Simulation summary

crystal; symmetry; case; functional; remark; atomic volume [Å^3/atom]; lab value
UPt₄B; P6/mmm, hexagonal; -; PET-OMat-S (machine-learned potential); -; 16.5; -
barium zirconium selenide; I4/mcm, tetragonal; -; r2SCAN0; -; 28.1; -
GaCoF₆; R-3, rhombohedral; -; r2SCAN+rVV10; -; 11.2; -
Ti₂IrPtNi₂Al₂; P-4m2, tetragonal; -; DFT-HSE06; -; 13.6; -
Zr₃S₂Se₂Te₂; P3m1, trigonal; -; r2SCAN+D3(BJ); doubtful; 26.3; -
In₅GeS₄; I4/m, tetragonal; -; SevenNet-l3i5 (machine-learned potential); -; 22.5; -
LaCoGe₂; Cmcm, orthorhombic; -; DFT-PBEsol; -; 18.7; -
Ti₆TaAl₅; P2/m, monoclinic; -; DFT-r2SCAN; -; 16.3; -
LaCuCoP₂; I-4m2, tetragonal; -; DFT (LDA); -; 15.0; -
Ba₂ZnS₃; Pnma, orthorhombic; -0.8% biaxial strain in the (001) plane; DFT-r2SCAN; -; 26.6; unstrained Ba2ZnS3 (Pnma): volume 26.74 Å³/atom (diffraction)
UOs₂; Fd-3m, cubic; -; DFT-PBEsol; -; 17.2; volume 17.68 Å³/atom (diffraction)
Ga4TeSeS2; P1; -; r2SCAN+D3(BJ); -; 24.7; -